1. AgBaAs (P-6m2): DFT-PBEsol V/N 26.8 Å³ per atom [experiment: AgBaAs (P63/mmc): volume 27.32 Å³/atom (diffraction)]
2. Na2YInO4 (P2/m): DFT-HSE06 V/N 13.1 Å³ per atom
3. ZnIr3 (Pmmm, orthorhombic): rev-vdW-DF2 V/N 14.2 Å³ per atom
4. NbV2Al3 (C2/m): PET-OMat-S (machine-learned potential) V/N 15.2 Å³ per atom
5. Ca3NSb (Pm-3m), at 4.5 GPa: DFT-PBEsol V/N 20.8 Å³ per atom [experiment: Ca3NSb (Pm-3m) at ambient pressure: volume 22.87 Å³/atom (diffraction)]
6. HfK2H6 (P-62m, hexagonal), biaxial ε_∥ = +0.5%, (0001) plane: TM V/N 12.2 Å³ per atom
7. In2YKBr6 (R3, rhombohedral): DFT-HSE06 V/N 39.4 Å³ per atom
8. Nb2Ni3Co (R-3m), at 10 GPa: DFT-HSE06 V/N 12.1 Å³ per atom